Calculated properties

Ta₃Mn₂Ag intermetallic in P4/mmm | DFT-r2SCAN | lowest optical-branch frequency at the BZ center (negative for an imaginary mode): 70.45 1/cm
AgNCO in P2₁/m, at p = 3 GPa | r2SCAN+D3(BJ) | unit-cell parameter a: 3.156 Å | unit cell dimension b: 5.935 Å | unit cell dimension c: 5.513 Å | density: 4.837 g cm⁻³ | nearest-neighbor distance averaged over all atoms: 1.426 Å | d_min(C–first shell): 1.196 Å; vs observed: AgNCO (P21/m): a = 5.474, b = 6.378, c = 3.417 Å (neutron powder diffraction, on the paper's own axes); AgNCO (P21/m) at ambient pressure: density = 4 g/cm³ (cyanate)
Sc₃AsS₃ in P2₁/m | DFT-PBEsol | shear modulus (VRH average): 42.48 GPa | E_Hill: 108.5 GPa | νH: 0.277 | polycrystalline P-wave velocity: 6.127 km s⁻¹ | polycrystalline shear wave velocity: 3.403 km s⁻¹ | θD from elastic constants: 417.2 K
Tl₂NiCl₅ (thallium nickel chloride) in I4mm | DFT-r2SCAN | elastic constant C33: 22.73 GPa | elastic constant C44: 0.97 GPa | largest on-site spin moment: 0.852 Bohr magnetons
Ni₉GaGe₂ (nickel gallium germanide) in I4/mmm, I4/mmm chemical order, 67% hetero-pairs | DFT-PBEsol | near-Fermi-level density of states (DOS, window half-width ≈ 0.4 eV): 0.907 states/eV per atom | spin polarization near the Fermi level: -4.12 % | largest on-site spin moment: 0.043 Bohr magnetons | energy relative to the ordered P4/mmm structure: -0.213 meV atom⁻¹
MnIr₄CuGe₂ (manganese iridium copper germanide) in P4/mmm | GAM (remark: not the ground state) | calculated bandgap: 0.00 eV
LuSiO in R3̄m, [112̄0]–[11̄00] shear strain: +1.12% | DFT-HSE06 | nearest-neighbor distance averaged over all atoms: 2.261 Å | d_min(O–first shell): 2.211 Å | maximum distance from O to its first-shell neighbors: 2.261 Å
HfIrSn intermetallic in P6̄2m | DFT-r2SCAN | near-Fermi-level density of states (DOS, window half-width ≈ 0.2 eV): 0.190 states/eV per atom
C₈H₈O₂Te₂ in P1̄, at p = 6 GPa | HLE17 | near-Fermi-level density of states (DOS, window half-width ≈ 0.4 eV): 0.087 states/eV per atom
AgAlGeS₄ in I4̄, +2% strain applied along the [001] axis | PET-OMAD-S+D3(BJ) (machine-learned potential) | strain energy: 0.843 meV atom⁻¹ | applied uniaxial stress (σ > 0 for tension): 0.645 GPa
NaCl-type NpP | DFT-r2SCAN | average volume per atom: 23.2 Å³ per atom
Sc₃FeO₆ (scandium iron oxide) in Cmc2₁ | DFT-PBEsol (remark: not the ground state) | net magnetic moment μ: 0.50 μB per atom